Computed values

PBE run on Be3HgS2Se2 in R3m, (11-20) surface, 9.1 Å film (remark: doubtful: it includes the strain energy of another functional's geometry) finished: surface energy γ = 0.1 J/m2
LDA run on cubic CdS in F-43m, (110) face, thickness t = 16.8 Å finished: CBM depth below vacuum = 4.5 eV; vs lab value: CdS (P63mc): electron affinity 4.8 eV (single crystal, photoemission)
vdW-DF-cx run on Pd5PtGe3 in Amm2, (010) surface, 17.3 Å film finished: D(E) averaged from about 0.2 eV below to about 0.2 eV above EF = 0.262 states/eV per atom
WC run on TiAl, (110) thin film, film thickness ~10 Å, {100}-oriented with respect to the parent cubic axes, Ge in place of the outermost Al finished: D(E) averaged from about 0.2 eV below to about 0.2 eV above EF = 0.806 states/eV per atom
PBEsol run on ordered Ta0.5Nb0.5Al3 in Cmmm finished: lattice parameter a = 5.411 Å, cell length b = 8.535 Å, unit-cell parameter c = 5.411 Å
PBEsol run on KNiPS4 in P42/mnm, Ca substituting for K, 1 in 4 finished: lattice parameter a = 8.182 Å, unit-cell parameter c = 10.31 Å, mean dopant-site bond length (CN = 8) = 3.053 Å, per-atom volume change ΔV/V0 = -5.522 %
HSE06 run on 1T-SnS2, 2D sheet, 2-layer slab finished: CBM depth below vacuum = 4.9 eV; vs lab value: SnS2 (P-3m1): electron affinity 4.24 eV
PBEsol run on Au3Bi in Pmmn, (100) face, thickness t = 4.6 Å (remark: doubtful: it includes the strain energy of another functional's geometry) finished: surface energy γ = 0.9 J/m2